First-principles data

compound & space group & case & functional & remark & result & lab value \\
\hline
CoMnGe & P$\bar{6}$2m & - & PBEsol & - & lowest zone-center optical phonon frequency (negative if imaginary) 84.06 cm-1 & - \\
SbSBr & P3m1 & - & HSE06+D3 & - & calculated band gap E$_{g}$ 1.85 eV & SbSBr (Pnma): band gap = 2.2 eV \\
Ni$_{2}$PtRh$_{2}$Fe$_{3}$ & Cm & - & PET-OMat-S (machine-learned potential) & - & heat of formation -0.03 eV atom⁻¹ & - \\
ZnHg$_{3}$Se$_{2}$Te$_{2}$ & Pmm2 & - & PBEsol & - & heat of formation -0.24 eV atom⁻¹ & - \\
WMo2Ni & P4/mmm & - & r²SCAN & - & electronic DOS in a window of about ±0.2 eV centered on the Fermi energy 0.794 states/eV per atom; ⟨v$_{F}$⟩ 5.215 10⁵ m/s; G$_{Hill}$ 78.65 GPa; VRH-averaged elastic modulus E 214.7 GPa; elastic constant C$_{11}$ 305.5 GPa; elastic constant C$_{12}$ 244.3 GPa & - \\
Al$_{3}$MnNi$_{2}$Y$_{3}$ & P$\bar{6}$2m & - & r²SCAN & - & electronic DOS in a window of about ±0.2 eV centered on the Fermi energy 0.648 states/eV per atom; spin polarisation in the vicinity of the Fermi level 15.20 %; max. atomic spin moment m$_{s}$ 3.424 Bohr magnetons & - \\
AlIn$_{2}$VO$_{6}$ & R3 & - & PBEsol & - & V/N 10.6 Å³/atom & - \\
AlCd$_{7}$ & Fm$\bar{3}$m & - & LDA & doubtful & electronic DOS in a window of about ±0.2 eV centered on the Fermi energy 0.330 states/eV per atom & - \\
Si$_{3}$Ge$_{4}$ & C2/m & at 2 GPa & r²SCAN & doubtful & conduction-band effective mass 0.27 mₑ & - \\
Ni2In & Cmcm & - & r²SCAN & - & V/N 13.5 Å³/atom & Ni2In (P63/mmc): volume = 12.97 Å³/atom (diffraction) \\
rock-salt YTe & Fm-3m & - & HSE06 & without LO-TO splitting & ω$_{max}$(Γ) 174 cm-1 & - \\
LaAuPb & P63mc & +1.5% shear strain between [1-100] and [0001] & r²SCAN & - & E$_{strain}$ 0.797 meV per atom; tangential stress 0.622 GPa & - \\